{"compound": "SnPN3", "space_group": "Amm2", "method": "PBE", "a [Å]": 3.028, "unit-cell parameter b [Å]": 5.506, "c [Å]": 8.463, "crystallographic density Dx [g/cc]": 4.513, "mean NN distance [Å]": 1.735}
{"compound": "CaPbTi2O6", "space_group": "P4mm", "method": "MACE-MPA-0 (machine-learned potential)", "atomic volume [A^3/atom]": 13.7}
{"compound": "rutile tin dioxide", "space_group": "P4_2/mnm", "method": "PBEsol", "atomic volume [A^3/atom]": 12.1, "lab value": "volume 11.92 Å³/atom (diffraction)"}
{"compound": "CoCuAl", "space_group": "I4mm", "method": "r2SCAN", "remark": "doubtful", "DOS within ~0.2 eV of EF [states/eV per atom]": 0.413}